Simulation summary

Crystal; Symmetry; Case; Method; Calculated band gap [eV]; experiment
NbSSe; -; sheet, -1% biaxial strain in its plane; DFT-PBE; 0.00; -
indium gallium aluminum nitride In₃GaAl₂N₆; P3m1; -3% uniaxial strain along [0001]; HSE06@PBE; 1.38; -
ordered Ga₀.₇₅Al₀.₂₅P; P4̄m2; -; HSE06@PBE; 2.28; -
CuAu-ordered GaP₀.₅As₀.₅; P4̄m2; +0.8% biaxial strain in the (001) plane; HSE06@PBE; 1.47; unstrained GaP0.5As0.5 (alloy, F-43m): band gap 2.0 eV (300 K)
CdZnO2; P3m1; -; DFT-HSE06; 0.99; -
intermetallic WCu; R3̄m; -2.25% biaxial strain in the (0001) plane, other dimensions held; DFT-PBE; 0.00; -
platinum beryllium germanide Pt₂BeGe; Fm3̄m; -; DFT-PBE; 0.00; -
zincblende Sn₀.₅Ge₀.₅; -; -1.5% biaxial strain in the (001) plane; DFT (LDA); 0.00; -
tetragonal BaTiO₃; P4mm; -; GW (G0W0 from PBE); 3.33; band gap 3.2 eV (undoped)
Al2SeS; -; sheet, +3% biaxial strain in its plane; revPBE; 1.92; -
In2GaAlS6; P-6m2; -; LAK; 1.27; -
purple plague (AuAl2); Fm-3m; +0.75% uniaxial strain along [001]; DFT-PBE; 0.00; unstrained AuAl2 (Fm-3m): band gap 0 eV (a metal, no gap)
Ga₃AsSb₂; Imm2; -2.4% uniaxial strain along [100], other dimensions held; PBE+rVV10L; 0.00; -
Na2CO3; C2/m; +3.6% biaxial strain in the (100) plane; DFT-PBE; 3.64; -
tantalum vanadium oxide TaVO₅; P2₁/m; +1.2% biaxial strain in the (001) plane; DFT-PBE; 1.53; -
MnP₂FeO₆; R3; -; DFT-PBE; 0.78; -
calcium indium oxide Ca₂In₂O₅; Ima2; -; DFT-r2SCAN; 1.52; -
ordered Ge₀.₇₅Si₀.₂₅O₂; Cmmm; +3% biaxial strain in the (001) plane; PBE+D3(BJ); 2.01; -
B₃N₂P; Imm2; +3% shear strain between [001] and [100]; DFT-PBE; 0.74; -
TaVN2; Pmm2; -; DFT-PBE; 0.00; -
tin oxide SnO; Pmn2₁; -1.2% biaxial strain in the (010) plane; rVV10; 1.43; unstrained SnO (P4/nmm): band gap 0.7 eV
ordered TiGa₀.₅Al₀.₅; Cmmm; -; DFT (LDA); 0.00; -
barium strontium hafnium oxide BaSrHf₂O₆; Amm2; -1% biaxial strain in the (001) plane; mBJ; 5.16; -
NbWS₂Te₂; P3m1; +0.5% uniaxial strain along [1-100]; PBE+D3(BJ); 0.00; -